Simulation summary

BaMg2Bi2 (space group P-3m1, trigonal), -1.5% biaxial strain in the (0001) plane; PBE0; theoretical smallest valence-to-conduction band gap at the same k-point: 1.661 eV
AuCuSn2 (space group P-3m1), -1.5% biaxial strain in the (10-10) plane; PET-MAD-S 1.6 (machine-learned potential); E_strain: 3.323 meV per atom; average in-plane stress (σxx + σyy)/2 (tensile > 0): -1.740 GPa
TlGaSeTe (space group R3m, rhombohedral); rev-vdW-DF2; volume per atom: 30.6 A^3/atom
ZrSiC2 (space group P3m1, trigonal), -1% biaxial strain in the (0001) plane; DFT (LDA); volume per atom: 12.6 A^3/atom
Li3Ag3PAs (space group P3m1, trigonal), +0.5% uniaxial strain along [0001]; PET-OMAD-S (machine-learned potential); volume per atom: 16.4 A^3/atom
Co (space group Fm-3m, cubic); DFT-PBEsol; volume per atom: 10.4 A^3/atom [experiment: volume = 11.13 Å³/atom (291 K, diffraction)]
YAlO3 (space group R-3c, rhombohedral); SevenNet-0 (machine-learned potential); volume per atom: 10.4 A^3/atom [experiment: YAlO3 (P63/mmc): volume = 12.34 Å³/atom (diffraction)]
Cd5MgS5Se (space group P31m, trigonal); PET-OMat-S (machine-learned potential); B0: 52 GPa
Fe3Si (space group Fm-3m, cubic), at 10 GPa; DFT-PBEsol; volume per atom: 10.3 A^3/atom [experiment: Fe3Si (Fm-3m) at ambient pressure: volume = 11.24 Å³/atom (diffraction)]
Chevrel-phase BaMo6S8, -0.5% biaxial strain in the (0001) plane; DFT-r2SCAN; volume per atom: 19.8 A^3/atom [experiment: unstrained BaMo6S8 (R-3): volume = 19.54 Å³/atom (177 K, diffraction)]
Sn5O6 (space group P21/c, monoclinic); PBE+D3(BJ); volume per atom: 17.5 A^3/atom
ZrSeS (space group Imma); DFT-PBE; volume per atom: 25.3 A^3/atom
SbOBr (space group Pnma, orthorhombic); HSE06@PBE; theoretical band-gap energy: 3.08 eV
InBi3Te3 (space group R3m, rhombohedral), +1% biaxial strain in the (0001) plane; GFN1-xTB (tight binding); volume per atom: 30.6 A^3/atom
zinc-blende WN, at 8 GPa; DFT-r2SCAN (remark: doubtful: it includes the strain energy of another functional's geometry); H − H(WC-type): 437.1 meV per atom
Ru3Ir (space group Pmm2, orthorhombic); DFT-r2SCAN; DOS within ~0.2 eV of EF: 0.764 states/eV per atom; ⟨vF⟩: 6.142 10⁵ m/s
CoPdNi (space group P3m1, trigonal), +3% biaxial strain in the (11-20) plane, other dimensions held; DFT-PBEsol; net magnetic moment μ: 0.92 Bohr magnetons per atom
MgZnHf2O6 (space group R3, rhombohedral), +1% biaxial strain in the (11-20) plane, other dimensions held; DFT-r2SCAN (remark: doubtful); E_strain: 2.695 meV per atom
BaTeF6 (space group Fdd2); DFT-r2SCAN; volume per atom: 15.9 A^3/atom [experiment: volume = 16.11 Å³/atom (diffraction)]
HfSSe (space group R3m, rhombohedral), -2.4% uniaxial strain along [1-100]; PET-OMat-S+D3(BJ) (machine-learned potential); volume per atom: 22.4 A^3/atom
ZrTiS6, freestanding sheet; LAK (remark: doubtful); EA: 5.07 eV
InGaPAs (space group R3m, rhombohedral), +1% biaxial strain in the (0001) plane, other dimensions held; GFN1-xTB (tight binding); E_strain: 2.119 meV per atom; average in-plane stress (σxx + σyy)/2 (tensile > 0): 1.367 GPa
A15 V3Ga (space group Pm-3n, cubic); DFT-r2SCAN; ΔEf: -0.22 eV atom⁻¹
As3Sb (space group Pm, monoclinic), +0.8% uniaxial strain along [001]; PBEsol+D3(BJ); volume per atom: 22.7 A^3/atom